First-principles data

GFN1-xTB (tight binding) predicts that NbWMoSe6 in Cm has an average DOS within approximately ±0.2 eV of the Fermi level of 0.688 states/eV per atom.
PBEsol+DMFT predicts that Co₈Ru₄W₂MoNb in I4mm (5 GPa) has a calculated band gap of 0.00 eV.
DFT (r2SCAN) predicts that Lu₂SSe₂ in C2/m (C2/m configuration) has an E_form of -2.17 eV per atom.
r2SCAN+D3(BJ) gives Pt₃SnS₈ in P-3m1 (cell parameters taken from SnPt₃Se₈) a mean nearest-neighbour distance of 2.481 Å and an average distance from the S site to its 3 nearest neighbors of 2.482 Å.
r2SCAN+rVV10 gives MnS₆F₂ in C2/m (moments aligned ferromagnetically) a unit-cell edge length a of 8.937 Å, a b lattice parameter of 10.46 Å, a lattice parameter c of 3.545 Å, a theoretical density of 2.858 g/cc, a mean nearest-neighbour distance of 2.088 Å and a conventional-cell β of 90.30 °.
r2SCAN+D3(BJ) predicts that GaB₃N₂As₂ in Pmm2 has an atomic volume of 14.5 Å3/atom.
DFT (r2SCAN) gives AlPrBaO₄ in Cmcm (remark: doubtful) an electron effective mass of 9.08 m₀.
PET-OMat-S (machine-learned potential) gives FeMn₃Hf₂ in R-3m an atomic volume of 14.1 Å3/atom.
rMS-RPBEl predicts that V5W2Cr in I4/mmm (at 3 GPa) has an average DOS within approximately ±0.2 eV of the Fermi level of 1.111 states/eV per atom.
MACE-MPA-0 (machine-learned potential) predicts that Hf₂PbSrO₆ in Imm2 (+1.5% biaxial (100) strain at constant perpendicular cell length) has a strain energy per atom of 7.279 meV atom⁻¹ and an average in-plane normal stress (+ tensile, − compressive) of 5.252 GPa.
DFT-PBEsol predicts that Pb₂Ba₂As₂O in I4/mmm (cell parameters taken from Ba₂Ca₂As₂O) has an average DOS within approximately ±0.2 eV of the Fermi level of 0.141 states/eV per atom.
DFT (r2SCAN) gives ordered BaAgBiSe₁.₅S₁.₅ in Pm an electron effective mass of 0.36 m₀.
DFT-PBEsol predicts that FeRbSe₂ in C2/c has a magnetization M of 0.00 μB/atom.
PET-OMat-S+D3(BJ) (machine-learned potential) predicts that ZrSiS (zirconium silicon sulfide) in P4/nmm (-3% equibiaxial strain in (110)) (remark: without LO-TO splitting) has a maximum zone-center phonon frequency (no LO-TO splitting) of 432 cm⁻¹. In experiments on unstrained ZrSiS (tetragonal PbFCl-type, P4/nmm), the highest zone-centre phonon is 347 cm⁻¹ (single crystal, 300 K, Raman spectroscopy).
revTPSS predicts that 1T-palladium diselenide (-2.4% uniaxial strain parallel to [0001]) has an average DOS within approximately ±0.2 eV of the Fermi level of 0.392 states/eV per atom, a mean Fermi velocity ⟨vF⟩ of 5.603 10⁵ m/s, a strain energy per atom of 1.595 meV atom⁻¹ and a uniaxial stress (tension positive) of -1.037 GPa.
DFT (r2SCAN) predicts that Cu₃V in Pm-3m (cell parameters taken from VIr₃) has a magnetization M of 0.88 μB/atom.